{"formula": "monoclinic HgMg2Te3", "sg": "No. 9", "xc": "r2SCAN with independent particles and G0W0's gap", "difference in optical absorption threshold between polarizations [eV]": 0.04, "ion-clamped dielectric constant within the independent-particle approximation (IPA)": 6.09, "theoretical maximum solar cell efficiency for a film 30 nm thick [%]": 4.3, "abs. coeff. (589 nm) [per μm]": 0.00}
{"formula": "wolframite-type manganese molybdate", "case": "gap: HSE06, wavelength: 365, thickness: 500", "xc": "r2SCAN+U with independent particles and HSE06's gap", "difference in optical absorption threshold between polarizations [eV]": 0.14, "abs. coeff. (365 nm) [per μm]": 30.83, "theoretical maximum solar cell efficiency for a film 500 nm thick [%]": 8.4, "ion-clamped dielectric constant within the independent-particle approximation (IPA)": 6.17}
{"formula": "tetragonal In2GeTe", "sg": "No. 122", "case": "gap: own, wavelength: 589, thickness: 500", "xc": "r2SCAN with independent particles and r2SCANh's gap", "difference in optical absorption threshold between polarizations [eV]": 0.10, "abs. coeff. (589 nm) [per μm]": 18.87, "theoretical maximum solar cell efficiency for a film 500 nm thick [%]": 17.8, "ion-clamped dielectric constant within the independent-particle approximation (IPA)": 12.46}
{"formula": "hexagonal yttrium scandate (YScO3)", "sg": "No. 185", "case": "gap: HSE06, wavelength: 589, thickness: 500", "xc": "r2SCAN with independent particles and HSE06's gap", "difference in optical absorption threshold between polarizations [eV]": 0.16, "abs. coeff. (589 nm) [per μm]": 0.00, "theoretical maximum solar cell efficiency for a film 500 nm thick [%]": 0.0, "ion-clamped dielectric constant within the independent-particle approximation (IPA)": 3.70, "Abbe number": 43.3}
{"formula": "Cu2MgSiTe4", "sg": "I-42m", "xc": "r2SCAN with independent particles and HSE06's gap", "difference in optical absorption threshold between polarizations [eV]": 0.01, "ion-clamped dielectric constant within the independent-particle approximation (IPA)": 8.58, "theoretical maximum solar cell efficiency for a film 500 nm thick [%]": 26.4, "abs. coeff. (589 nm) [per μm]": 7.42}
{"formula": "ScV2O6", "sg": "Cm", "xc": "r2SCAN+U with independent particles and r2SCAN+U's gap", "difference in optical absorption threshold between polarizations [eV]": 0.06, "ion-clamped dielectric constant within the independent-particle approximation (IPA)": 5.40, "abs. coeff. (589 nm) [per μm]": 4.08, "theoretical maximum solar cell efficiency for a film 50 nm thick [%]": 3.8}
{"formula": "AgGaTe2", "sg": "I-42d", "xc": "r2SCAN+rVV10 with independent particles and HSE06's gap", "difference in optical absorption threshold between polarizations [eV]": 0.18, "ion-clamped dielectric constant within the independent-particle approximation (IPA)": 9.22, "theoretical maximum solar cell efficiency for a film 500 nm thick [%]": 29.1, "abs. coeff. (589 nm) [per μm]": 7.60, "measured": "electronic permittivity 11 (chalcopyrite, along c)"}
{"formula": "monoclinic Sr(IO3)2·H2O", "sg": "No. 14", "case": "gap: HSE06, wavelength: 589, thickness: 500", "xc": "r2SCAN with independent particles and HSE06's gap", "difference in optical absorption threshold between polarizations [eV]": 0.16, "abs. coeff. (589 nm) [per μm]": 0.00, "theoretical maximum solar cell efficiency for a film 500 nm thick [%]": 0.0, "ion-clamped dielectric constant within the independent-particle approximation (IPA)": 3.28, "Abbe number": 35.7}
{"formula": "monoclinic HgAg2SiSe2S2", "sg": "No. 5", "xc": "r2SCAN+rVV10 with independent particles and HSE06's gap", "difference in optical absorption threshold between polarizations [eV]": 0.30, "ion-clamped dielectric constant within the independent-particle approximation (IPA)": 7.21, "theoretical maximum solar cell efficiency for a film 500 nm thick [%]": 25.3, "abs. coeff. (589 nm) [per μm]": 4.68}
{"formula": "tetragonal MnMgTe2", "sg": "No. 115", "case": "gap: HSE06, wavelength: 589, thickness: 200", "xc": "r2SCAN with independent particles and HSE06's gap", "difference in optical absorption threshold between polarizations [eV]": 0.11, "abs. coeff. (589 nm) [per μm]": 0.00, "theoretical maximum solar cell efficiency for a film 200 nm thick [%]": 2.0, "ion-clamped dielectric constant within the independent-particle approximation (IPA)": 5.53, "Abbe number": 10.3}
{"formula": "monoclinic MnCuO2", "sg": "No. 12", "case": "gap: HSE06, wavelength: 589, thickness: 50", "xc": "r2SCAN+U with independent particles and HSE06's gap", "difference in optical absorption threshold between polarizations [eV]": 0.13, "abs. coeff. (589 nm) [per μm]": 0.00, "theoretical maximum solar cell efficiency for a film 50 nm thick [%]": 6.5, "ion-clamped dielectric constant within the independent-particle approximation (IPA)": 5.76}
{"formula": "trigonal TaAl3Sr3Si2O14", "sg": "No. 150", "case": "gap: HSE06, wavelength: 470, thickness: 500", "xc": "r2SCAN with independent particles and HSE06's gap", "difference in optical absorption threshold between polarizations [eV]": 0.13, "abs. coeff. (470 nm) [per μm]": 0.00, "theoretical maximum solar cell efficiency for a film 500 nm thick [%]": 0.0, "ion-clamped dielectric constant within the independent-particle approximation (IPA)": 2.96, "Abbe number": 56.5}
{"formula": "cubic PaCsO3", "sg": "No. 221", "case": "gap: own, wavelength: 589, thickness: 500", "xc": "r2SCAN with independent particles and r2SCAN's gap", "difference in optical absorption threshold between polarizations [eV]": 0.00, "abs. coeff. (589 nm) [per μm]": 0.00, "theoretical maximum solar cell efficiency for a film 500 nm thick [%]": 0.5, "ion-clamped dielectric constant within the independent-particle approximation (IPA)": 4.67, "Abbe number": 17.0}
{"formula": "CdI2-type hafnium disulfide", "xc": "r2SCAN with independent particles and HSE06's gap", "difference in optical absorption threshold between polarizations [eV]": 0.00, "ion-clamped dielectric constant within the independent-particle approximation (IPA)": 7.56, "theoretical maximum solar cell efficiency for a film 30 nm thick [%]": 2.93, "abs. coeff. (589 nm) [per μm]": 0.00, "measured": "electronic permittivity 6.2 (in the basal plane)"}
{"formula": "SrZrO3", "sg": "Pnma", "case": "gap: HSE06, wavelength: 589, thickness: 500", "xc": "r2SCAN with independent particles and HSE06's gap", "difference in optical absorption threshold between polarizations [eV]": 0.03, "abs. coeff. (589 nm) [per μm]": 0.00, "theoretical maximum solar cell efficiency for a film 500 nm thick [%]": 0.0, "ion-clamped dielectric constant within the independent-particle approximation (IPA)": 3.93, "Abbe number": 38.6}
{"formula": "cubic Ta6Sr4O19", "sg": "No. 197", "case": "gap: HSE06, wavelength: 589, thickness: 500", "xc": "r2SCAN with independent particles and HSE06's gap", "difference in optical absorption threshold between polarizations [eV]": 0.00, "abs. coeff. (589 nm) [per μm]": 0.00, "theoretical maximum solar cell efficiency for a film 500 nm thick [%]": 0.0, "ion-clamped dielectric constant within the independent-particle approximation (IPA)": 3.95, "Abbe number": 30.9}
{"formula": "chalcopyrite magnesium silicon phosphide", "case": "gap: G0W0, wavelength: 589, thickness: 500", "xc": "r2SCAN with independent particles and G0W0's gap", "difference in optical absorption threshold between polarizations [eV]": 0.28, "abs. coeff. (589 nm) [per μm]": 0.00, "theoretical maximum solar cell efficiency for a film 500 nm thick [%]": 2.3, "ion-clamped dielectric constant within the independent-particle approximation (IPA)": 7.27, "measured": "electronic permittivity 7.622 (single crystal, along c, ellipsometry)"}
{"formula": "trigonal V4Ti2O9", "sg": "No. 165", "case": "gap: HSE06, wavelength: 540, thickness: 500", "xc": "r2SCAN+U with independent particles and HSE06's gap", "difference in optical absorption threshold between polarizations [eV]": 0.09, "theoretical maximum solar cell efficiency for a film 500 nm thick [%]": 29.9, "ion-clamped dielectric constant within the independent-particle approximation (IPA)": 8.00}